Within r2SCAN+rVV10, NaVPO5 (C2/c, monoclinic) (spins alternating (001) planes) (remark: doubtful: it includes the strain energy of another functional's geometry) is found to have an energy relative to the ferromagnetically initialized configuration of 12.53 meV per V atom. Within MACE-MPA-0+D3(BJ) (machine-learned potential), InGa3Se2S2 (P3m1, trigonal) (+3.6% biaxial strain in the (10-10) plane) is found to have a strain energy per atom of 13.13 meV per atom and a mean biaxial stress (tension positive) of 2.112 GPa. Within PET-OMat-S (machine-learned potential), PdPt2Te3 (Cmc21, orthorhombic) (remark: without LO-TO splitting) is found to have an ω_max(Γ) of 165 cm⁻¹. TaAg3 (Pm-3m, cubic) was studied in DFT-PBE, where its volume per atom equals 18.0 Å³ per atom. Within LAK, A-type Lu2O3 (P-3m1, trigonal) (+1.5% biaxial strain in the (0001) plane) is found to have a calculated band gap Eg of 4.41 eV. As measured, unstrained Lu2O3 (Ia-3) has a band gap of 5.5 eV. Within DFT (LDA), FeCo3PdNi3 (P-4m2, tetragonal) (+2.4% uniaxial strain along [001], other dimensions held) is found to have a near-Fermi-level density of states (DOS, window half-width ≈ 0.2 eV) of 1.182 states/eV per atom, a degree of spin polarisation around EF of -68.26 % and a maximum atom-resolved spin moment of 2.546 μ_B. Within mBJ, c-ZrO2 is found to have an electron effective mass of 1.06 m₀. Within DFT-PBE, Li2FeTe2 (P-4m2, tetragonal) (-1% biaxial strain in the (001) plane) (remark: not the ground state) is found to have an out-of-plane strain ε⊥ for the (001) orientation of 1.001 %. Within DFT-PBEsol, Nb7Co6 (R-3m, rhombohedral) is found to have a near-Fermi-level density of states (DOS, window half-width ≈ 0.4 eV) of 1.122 states/eV per atom. Within DFT-PBEsol, NaCO2 (P21/c) (+1% uniaxial strain along [010]) is found to have a volume per atom of 11.9 Å³ per atom. As measured, unstrained NaCO2 (P21/c) has a volume of 11.71 Å³/atom (140 K, diffraction). A sheet of Sb4SeTe5 (+2% biaxial strain in its plane) was studied in RPBE, where its electron affinity (EA) equals 4.36 eV. anti-Ruddlesden-Popper Ca4Sb2O (I4/mmm, tetragonal) was studied in DFT-PBEsol (remark: doubtful), where its average high-frequency dielectric constant equals 10.01 and its n∞ (orientational average) equals 3.164.